DFT results

When InGaN2 in P-4m2 (under -0.5% of biaxial strain in the (001) plane (on the ordered crystal's own axes)) is calculated with PBEsol0, the computed widest DOS gap near the Fermi level EF is 2.029 eV and the computed highest occupied to lowest unoccupied eigenvalue gap is 2.029 eV. Experimentally, In0.5Ga0.5N (alloy, wurtzite, P63mc) has a band gap of 1.75 eV (film, 295 K, optical absorption).

We ran r²SCAN+D3(BJ) on a sheet of PbHgTe2 in P3m1 (2 layers) and found that its cleavage energy is 0.26 J m⁻².